DFT results

tetragonal Na₂Zn₂SiSe in P4mm, tetragonal, +3% biaxial strain in the (001) plane, other dimensions held / GGA-PBEsol / mean distance to the nearest neighbour 2.710 Å / shortest distance from Se to its first shell of neighbours 2.807 Å / longest distance from Se to its first shell of neighbours 3.127 Å
WPdGe in P4/nmm / TPSS / density of states within about 0.2 eV of the Fermi level 0.606 states/eV per atom
monoclinic Ni₃Cu₃Sn₂ in Pm, monoclinic, +1.5% biaxial strain in the (001) plane / LDA / density of states within about 0.2 eV of the Fermi level 0.498 states/eV per atom / energy relative to the unstrained cell 4.157 meV/atom / mean in-plane stress, positive in tension 3.395 GPa
Mo5Ag in P2/m, +2% uniaxial strain along [001], other dimensions held / GGA-PBE / mean distance to the nearest neighbour 2.702 Å / shortest distance from Ag to its first shell of neighbours 2.702 Å / longest distance from Ag to its first shell of neighbours 3.371 Å
hexagonal TaNbC₂ in P6̄m2, hexagonal, P-6m2 order with 25% unlike pairs / PET-OMAD-S (machine-learned potential) / volume 11.3 Å³/atom
tetragonal InGaN₂ in P4̄m2, tetragonal, -1% uniaxial strain along [100] / GFN1-xTB (tight binding) / volume 14.8 Å³/atom
tetragonal CaMn₂Pb₂ in I4/mmm, tetragonal / vdW-DF2 (remark: not the ground state) / density of states within about 0.2 eV of the Fermi level 0.823 states/eV per atom / spin polarisation near the Fermi level -36.60 % / largest spin moment on one atom 3.857 μB
trigonal LaScTe₃ in P3m1, trigonal / B3PW91 / computed smallest direct gap 2.165 eV
cubic MgZnAl₄O₈ in F4̄3m, cubic / PBE+D4 / hole mass (harmonic mean over directions) 1.087 m_e
orthorhombic Nb₅CrSn₅ in Immm, orthorhombic / GGA-PBE / largest spin moment on one atom 2.960 μB
rock-salt magnesia, -1.5% uniaxial strain along [111] / PBEsol+D3(BJ) / volume 9.2 Å³/atom [measured: unstrained MgO (Fm-3m): volume 9.34 Å³/atom (296 K, diffraction)]
Nb2W3 in Fmmm, +1.5% biaxial strain in the (001) plane / PET-MAD-S 1.6 (machine-learned potential) / volume 17.0 Å³/atom
hexagonal InAlN₂ in P6̄m2, hexagonal / GGA-PBE / formation energy -0.26 eV/atom
rhombohedral scandium aluminate (ScAlO₃) in R3, rhombohedral / GGA-PBE (remark: doubtful: it includes the strain energy of another functional's geometry) / formation energy -3.12 eV/atom
tetragonal Ni₄AgZn₅ in P4/mmm, tetragonal, -1.5% uniaxial strain along [110] / LDA / density of states within about 0.2 eV of the Fermi level 0.332 states/eV per atom
orthorhombic Pb₂ZrHfO₆ in Pmm2, orthorhombic, +2% biaxial strain in the (001) plane, other dimensions held / rSCAN / electron effective mass 0.34 m_e
orthorhombic TiZr₂NbSi₄ in Pmm2, orthorhombic / vdW-DF-cx / density of states within about 0.2 eV of the Fermi level 0.531 states/eV per atom
fluorite-type nickel disilicide, +2% biaxial strain in the (001) plane, other dimensions held / GFN1-xTB (tight binding) / energy relative to the unstrained cell 6.932 meV/atom / mean in-plane stress, positive in tension 3.433 GPa
tetragonal NiCuAl₂ in P4/mmm, tetragonal, -0.5% biaxial strain in the (100) plane / GGA-PBEsol / computed band gap 0.00 eV
rhombohedral ScGaAl₂O₆ in R3, rhombohedral / SevenNet-0 (machine-learned potential) / volume 9.7 Å³/atom
W4CoNi in R-3m, at 3 GPa / GGA-PBEsol / density of states within about 0.2 eV of the Fermi level 1.087 states/eV per atom / spin polarisation near the Fermi level -4.23 % / largest spin moment on one atom 0.604 μB
orthorhombic Ta₂TiVO₈ in Imm2, orthorhombic / PET-OMat-S (machine-learned potential) / lowest optical phonon at the zone centre (negative if imaginary) 71.28 cm⁻¹
orthorhombic HZO (HfZrO₄) in Cmmm, orthorhombic / GGA-PBEsol / formation energy -3.48 eV/atom
rhombohedral Sc₂YInO₆ in R3, rhombohedral, +0.5% biaxial strain in the (0001) plane / GGA-PBEsol / computed band gap 3.57 eV